Computed values

Formula & Space group & Case & observed & Method & Theoretical maximum gap around the Fermi energy [eV] & Theoretical HOMO-LUMO gap [eV] \\
\hline
rhombohedral As3H4MnNS6 & R3, no. 146 & point defect P_N, 1 in 4 & undoped As3H4MnNS6 (R3): band gap = 2.08 eV (optical absorption edge) & r²SCAN & 1.934 & 1.934 \\